1. tantalum niobium silicide (Ta₂NbSi₆) in C222: DFT (PBE) ΔH_f -0.50 eV/atom
2. thorium ruthenium boride (ThRu₂B₂) in Fddd, neutral missing thorium atom, cell size N_atoms = 30: r2SCAN meta-GGA density of states within about 0.4 eV of the Fermi energy 0.344 states/eV per atom
3. hcp Cu, (0001) slab, 4.2 Å slab: DFT (PBEsol) surface energy per unit area 1.60 J/m^2 [observed: Cu (Fm-3m): mean surface energy 1.72 J/m² (at melting point)]
4. ZrTiSi4 in Amm2, (010) surface, 3.6 Å film: PET-OMat-S (machine-learned potential) surface energy per unit area 1.87 J/m^2
5. TiTaGe₂Si₂ in C2, (100) slab, 4.3 Å slab: r2SCAN meta-GGA surface energy per unit area 1.43 J/m^2
6. pyrite-type IrO₂: DFT (PBEsol) average volume per atom 9.6 A^3/atom [observed: IrO2 (P42/mnm): volume 10.68 Å³/atom (diffraction)]
7. SnPb₃S₂Se₂, sheet: DFT (PBE) (remark: doubtful: it includes the strain energy of another functional's geometry) enthalpy of mixing from the two-dimensional end members Sn₂SSe and Pb₂SSe of the same structure type 1.308 meV atom⁻¹
8. CuPt-ordered Ga₀.₅Al₀.₅As, (112̄0) slab, 8.1 Å slab: DFT (PBE) computed smallest valence-to-conduction band gap at the same k-point 1.409 eV
9. CoCdSb₂S₂ in Pm: rev-vdW-DF2 density of states within about 0.4 eV of the Fermi energy 0.329 states/eV per atom
10. magnesium oxide (MgO), (001) slab, 10.5 Å slab: PW91 E_vac − E_CBM 1.69 eV [observed: MgO (Fm-3m): electron affinity 1 eV]
11. SnGeSi8 in R3m, Al substituting for Sn, 1 in 4: PET-OMat-S (machine-learned potential) substitution energy -0.26 eV
12. Zr2HfSnTe8 in P2/m, sheet, 1 layer: PBE+D3(BJ) ΔH_f -0.50 eV/atom
13. B1 LiCl, silver-for-lithium substitution, 1 out of 27: DFT (PBEsol) substitution energy 3.13 eV
14. ordered In₀.₅Ga₀.₅As₀.₅Sb₀.₅ in P3m1, (112̄0) slab, 4.3 Å slab: vdW-DF-cx (remark: doubtful: it includes the strain energy of another functional's geometry) surface energy per unit area 0.51 J/m^2
15. ordered InBr₀.₅I₀.₅ in Amm2: r2SCAN+rVV10 direction-averaged hole mass m_h (harmonic mean) 0.290 mₑ
16. RuIr intermetallic, (0001) film, t_film ≈ 9 Å, surface ∥ parent {0001}_hex: DFT (PBEsol) E_vac − E_F 5.53 eV
17. IrCo in R-3m, (11-20) surface, 8.0 Å film: DFT (PBE) (remark: not the ground state) mean distance to the closest neighbouring atom 2.508 Å, slab thickness d between the centres of the outermost atoms 6.460 Å, shortest interatomic distance 2.479 Å
18. gallium aluminum arsenide (Ga₂AlAs₃) in P3m1, neutral gallium antisite on the arsenic site (next to 1 Al and 3 Ga), 54-atom host supercell, chemical potentials taken from the elemental phases: r2SCAN meta-GGA (remark: doubtful: it includes the strain energy of another functional's geometry) defect formation energy 2.52 eV
19. Ru3Pd in Pm-3m: DFT (PBEsol) average volume per atom 13.6 A^3/atom
20. Ga₃P₂As in P3m1: DFT (PBEsol) average volume per atom 20.9 A^3/atom
21. Zr₂HfSiO₈ in Cmmm, vanadium-for-hafnium substitution, 1 out of 4: vdW-DF-C09 total magnetization of the cell 1 μB, maximum atom-resolved spin moment 1.001 μB
22. copper gallium sulfide (CuGaS₂) in Pmn2₁, (100) slab, 7.5 Å slab: PBE+D3 VBM depth below vacuum 5.34 eV
23. HfNb₂ intermetallic in P3̄m1: PET-OMAD-S (machine-learned potential) min. optical phonon freq. at Γ (imag. as negative) 75.69 1/cm
24. SnSi₂C₃ in Imm2: PET-MAD-S 1.6 (machine-learned potential) (remark: doubtful: it includes the strain energy of another functional's geometry) ΔH_f 0.55 eV/atom